Calculated properties

Crystal, Symmetry, Case, Functional, Remark, Result, observed
Ba2NiRhO6, Fm-3m, -, r²SCAN+U, -, largest local moment 1.71 μB; μ_0M_s 0.00 T; magnetic energy difference ΔE = E_other − EFM (lowest-energy other order) -2 meV per magnetic atom, -
NaRu2Ge2, I4/mmm, -, r2SCAN meta-GGA, -, excess of the DOS just below EF over the DOS just above EF 18 %; DOS on the side of EF with fewer states 0.45 per eV per atom, -
trigonal Zr2NBr2, #164, -, rev-vdW-DF2, -, average volume per atom 19.6 Å^3/atom, -
orthorhombic AlRbSb2, #33, -, r²SCAN+rVV10, -, heat of formation -0.41 eV atom⁻¹, -
Mn2SiO4, Fddd, -, HSE06 hybrid DFT, -, calculated Eg^dir 3.74 eV; ρ_calc 4.25 g/cm^3, "Mn2SiO4 (olivine, Pnma): density = 4.04 g/cm³"
monoclinic Cr4B6O15, #4, -, r²SCAN+U, -, heat of formation -2.53 eV atom⁻¹, -
Cu3SbSe3, Pnma, -, r²SCAN+rVV10, -, average volume per atom 20.3 Å^3/atom, volume = 20.70 Å³/atom (diffraction)
trigonal KLuS2O8, #164, -, r2SCAN meta-GGA, -, ρ_calc 3.55 g/cm^3; energy relative to competing phases 17 meV atom⁻¹; cohesive energy Ec 5.01 eV atom⁻¹, -
rhombohedral Gd4N3H2F, #160, -, r2SCAN meta-GGA, -, net magnetic moment μ 2.80 μ_B/atom, -
monoclinic PaBaOF5, #5, -, r2SCAN meta-GGA, -, heat of formation -4.06 eV atom⁻¹, -
orthorhombic Ca3Ba3Sb4, #26, -, r2SCAN meta-GGA, -, net magnetic moment μ 0.00 μ_B/atom, -
WMoF6, P4/mmm, element: Mo, PBEsol+U+V, -, average Hubbard interaction ⟨U⟩ by the linear-response (LR) method 4.56 eV; mean linear-response V (metal–ligand) 1.59 eV; d-orbital contribution to the valence band maximum from PBEsol+U+V 76 %, -
monoclinic SmHS2, #11, -, HSE06 hybrid DFT, 4f levels left out, calculated electronic band gap 2.99 eV, -
orthorhombic LuO2H, #31, -, "r²SCAN+D4, quasi-harmonic to first order", -, "direction-averaged linear expansion coefficient αL(300 K) computed with the r2SCAN functional 7.2 ×10⁻⁶ K⁻¹; mean linear CTE (300–1000 K, r2SCAN) 9.2 ×10⁻⁶ K⁻¹; r2SCAN Grüneisen parameter γ at 300 K 1.04; αV BT (300 K, r²SCAN) 2.57 MPa/K", -
tetragonal AuKCl4, #140, -, GGA-PBE, -, average volume per atom 31.4 Å^3/atom, AuKCl4 (P21/c): volume = 27.61 Å³/atom (diffraction)
orthorhombic NbCaO2N, #26, -, HSE06 hybrid DFT, -, average volume per atom 12.3 Å^3/atom, -